{"compound": "In2GeTe", "space_group": "I-42d, #122", "method": "evGW0", "computed E_gap [eV]": 0.48}
{"compound": "Ti2NaN3", "space_group": "I4/mmm, #139", "method": "r2SCAN", "formation energy from the elements [eV atom⁻¹]": -1.48}
{"compound": "BaNb2O6", "space_group": "Pmma", "method": "HSE06", "computed E_gap [eV]": 3.27, "experiment": "BaNb2O6 (C2221): band gap = 3.77 eV (powder, diffuse reflectance)"}
{"compound": "grossite Al4CaO7", "system": "wavelength: 193, thickness: 2000, diameter: 80, bias: 5, gap: HSE06, bands: semilocal, hole mobility: 1.5", "method": "a device simulation on DFT inputs", "remark": "with an input set by hand", "hole mobility in the photodiode [cm²/Vs]": 1.5}